DFT results

formula & symmetry & system & method & remark & result & experimental value \\
\hline
BaZnCl4 & Pbcn & - & r2SCAN+rVV10 & - & cell volume per atom 27.9 Å3/atom & volume 28.37 Å³/atom (diffraction) \\
NaCl-type YS & - & - & r2SCAN & - & magnetization M 0.00 μB/atom & - \\
ZnIr2Se4 & C2/m & - & HSE06 & - & calculated minimum direct energy gap 0.70 eV & - \\
YCu3P2 & P-3m1 & - & r2SCAN & - & crystal density 6.35 g/cm3; energy above the convex hull of competing phases 54 meV atom⁻¹; cohesive energy per atom 4.41 eV atom⁻¹; density of states at the Fermi energy 0.06 per eV per atom & - \\
tetragonal YTiSi(001) surface & P4/nmm & - & r2SCAN & - & work function 2.79 eV & - \\
alpha-NaVO₃ & - & - & r2SCAN & - & cell volume per atom 13.8 Å3/atom & NaVO3 (Cc): volume 13.74 Å³/atom (diffraction) \\
tetragonal LaThN₂ & I4₁/amd & - & r2SCAN & - & magnetization M 0.00 μB/atom & - \\
rhombohedral NaLiF₂(101̄4) surface & R3̄m & - & r2SCAN & - & E_vac − E_VBM 7.40 eV & - \\
tetragonal NdNi₂As₂ & I4/mmm & - & r2SCAN & 4f moments left out & magnetization M 0.00 μB/atom & - \\
rhombohedral HfCl₂ & R3̄m & - & HSE06+D3 & - & calculated energy gap 1.37 eV & - \\
rhombohedral Na₄BaO₃ & R3̄ & - & r2SCAN & - & cell volume per atom 15.9 Å3/atom & - \\
tetragonal Zr₂VAs₂ & P4/nmm & - & r2SCAN+rVV10 & - & magnetization M 0.00 μB/atom & - \\
Ca–InP(110) junction with 2 ML of MgS inserted at the interface & - & - & LDA & - & n-type barrier height φBn 0.152 eV; work of separation 1.26 J/m^2 & - \\
monoclinic KGaS₂ & C2/c & without spin polarization & optB86b-vdW & - & calculated minimum direct energy gap 3.06 eV & - \\
Ag with 0.6% Sc, 42 nm grains and Σ5(310) boundaries & - & - & PBE with saddles & - & Ea(Ag) at the annealed GB coverage 0.716 eV; intragranular solute concentration 0.321 at%; seg. energy -0.456 eV & - \\
orthorhombic Th₃Ga₄(010) surface & Immm & - & PBE & - & work function 2.68 eV & - \\